Calculated properties

CSe2 (space group P42/mnm) / PBEsol0 / computed smallest direct gap 3.938 eV
rhombohedral Y2ScInO6 (space group R-3, #148) / B1WC / computed smallest direct gap 5.794 eV / median optical excitation energy 9.723 eV
SrCaPb (space group Pnma), +2.4% shear strain between [010] and [001] / DFT-HSE06 / computed smallest direct gap 0.663 eV
monoclinic Li2Ga2S3Te (space group C2, #5) / RS-DDH / computed smallest direct gap 3.756 eV
rhombohedral ZnInAsTe (space group R3m, #160) / DFT-HSE06 / computed smallest direct gap 0.965 eV
beta-InSe (space group P63/mmc), -2% biaxial strain in the (0001) plane / PBEsol0 / computed smallest direct gap 2.081 eV; vs expt.: unstrained InSe (P63/mmc): band gap 1.34 eV (12 K, photoluminescence)
monoclinic Cu4HfZrSe6 (space group Pm, #6), -0.8% strain applied along the [010] axis / HSE06+D3(BJ) / computed smallest direct gap 1.073 eV
monoclinic Na2CdSiSe3Te (space group Cm, #8), pressurized to 0.5 GPa / r²SCAN0 / computed smallest direct gap 3.214 eV
CdZn6Se7 (space group R3m), +1.5% biaxial strain in the (0001) plane, other dimensions held / DFT-r2SCAN / computed smallest direct gap 1.390 eV
trigonal Mo3Se4Te2 (space group P3m1, #156), pressurized to 2 GPa / HSE06+D3 / computed smallest direct gap 1.230 eV
monoclinic Ag2HgSiS3Te (space group Cm, #8), +1% (010) biaxial strain / DFT-HSE06 / computed smallest direct gap 1.345 eV / strain energy 1.174 meV/atom / direction-averaged in-plane stress σip (positive for tension) 0.843 GPa
CaGeCl4 (space group C2/m), on the lattice of CaSnCl4 / DFT-HSE06 / computed smallest direct gap 4.086 eV
CH7Ga3O (space group P-1), -3.6% biaxial strain in the (010) plane, other dimensions held / r²SCAN0 / computed smallest direct gap 4.590 eV
triclinic C8H12N4 (space group P-1, #2) / SCAN0 / computed smallest direct gap 5.975 eV
orthorhombic LaCN2F (space group Cmcm, #63) / vdW-DF3-opt1 / computed smallest direct gap 2.612 eV
rhombohedral Ga3Al4P6As (space group R3m, #160) / DFT-HSE06 / computed smallest direct gap 2.429 eV
γ-cuprous iodide / PBEsol+U / computed smallest direct gap 1.738 eV; vs expt.: band gap 3.0 eV
Bi2SbGaS6 (space group R3m), at 6 GPa / BEEF-vdW / computed smallest direct gap 0.514 eV
cubic Rb2MgHgF6 (space group Fm-3m, #225) / rMS-RPBEl / computed smallest direct gap 3.200 eV
tetragonal Cs2TiCl4IBr (space group I4mm, #107) / vdW-DF-C09 / computed smallest direct gap 1.331 eV
ilmenite NiTiO3 (space group R-3) / DFT-HSE06 / computed smallest direct gap 4.088 eV / largest local magnetic moment (spin contribution) 1.700 μ_B; vs expt.: ordered moment 2.25 μB (powder, for Ni, neutron diffraction)
Cr2S3Se (space group P3m1) / DFT (LDA) / computed smallest direct gap 0.545 eV
orthorhombic YSCl (space group Pmmn, #59) / MN15 / computed smallest direct gap 5.430 eV
monoclinic C26H12F2N2O4 (space group P21/c, #14), pressurized to 0.5 GPa / HISS / computed smallest direct gap 2.668 eV